We ran PBEsol+SOC on a ZnIrMnTi(110) slab (space group F-43m) (4.2 Å film) (remark: doubtful) and found that its density of states within about 0.2 eV of the Fermi energy is 0.897 states/eV per atom, its highest spin moment of any atom is 3.469 μB and its largest orbital moment magnitude on any atom is 0.066 μB.
When In2Y4O (space group P21/m) is calculated with OFR2, the density of states within about 0.4 eV of the Fermi energy is 0.608 states/eV per atom.
We ran HSE06 on a magnesium-on-molybdenum substitution (10-fold site) in Al4Mo (space group Cm) (1 in 6) and found that its substitutional energy is 2.49 eV.
We ran HISS on Sn substituting for S in chalcopyrite AgAlS2 (space group I-42d) (5% Sn) (remark: doubtful) and found that its theoretical maximum gap around the Fermi energy is 1.318 eV. In experiments on undoped AgAlS2 (I-42d), the band gap is 3.13 eV (single crystal, room-temperature gap).
We ran PBEsol on Al6CoRh2Ru3 (space group Immm) and found that its density of states within about 0.4 eV of the Fermi energy is 0.485 states/eV per atom.
We ran r2SCAN on an iron-on-ruthenium substitution in RuMgAs (space group P4/nmm) (1 in 8) and found that its density of states within about 0.4 eV of the Fermi energy is 0.467 states/eV per atom.
We ran LDA on an ultrathin sheet of Mo2NbS2Se4 (space group Cm) (1 layer) and found that its density of states within about 0.2 eV of the Fermi energy is 0.462 states/eV per atom.
When an Al4Pt2Mn(10-11) slab (space group R-3m) (10.8 Å film) is calculated with PBEsol, the surface energy γ is 1.90 J/m2.
We ran MS0 on the (010) surface of RbAuSeS2 (space group C2/c) (12.4 Å film) and found that its electron affinity (EA) is 2.45 eV.
We ran HSE06 on AgInBaSSe2 (space group Cmcm) and found that its mean atomic volume is 25.3 Å³ per atom.
When a neutral Sc vacancy in ScNiAlO4 (space group Imma) (28-atom cell) is calculated with r2SCAN (remark: not the ground state; doubtful), the total spin magnetic moment of the cell is 10.96 μB and the highest spin moment of any atom is 1.878 μB.
We ran r2SCAN on a neutral vacancy on the sulfur sublattice (next to 1 Ta and 2 W) in a sheet of SnW2TaS8 (36-atom cell, from the pure elements) (remark: doubtful: it includes the strain energy of another functional's geometry) and found that its formation energy is 2.99 eV.
When Sb substituting for Ge (site 1 of 3) in MgLa2Ir3Ge4 (space group C222) (1 in 12) is calculated with GAM (remark: doubtful: it includes the strain energy of another functional's geometry), the substitutional energy is 0.32 eV.
When a magnesium-on-silver substitution in TaAg3SSe3 (space group R3m) (1 in 12) is calculated with HSE06, the theoretical maximum gap around the Fermi energy is 1.462 eV, the theoretical electronic gap between occupied and empty levels is 0.728 eV, the total spin magnetic moment of the cell is 1 μB and the highest spin moment of any atom is 0.406 μB.
When SnGe2Si5 (space group P3m1) is calculated with TM, the density of states within about 0.4 eV of the Fermi energy is 0.120 states/eV per atom.
When a palladium-on-silver substitution in tetragonal GaAgS2 (25% Pd) is calculated with rVV10, the total spin magnetic moment of the cell is 1 μB and the highest spin moment of any atom is 0.539 μB.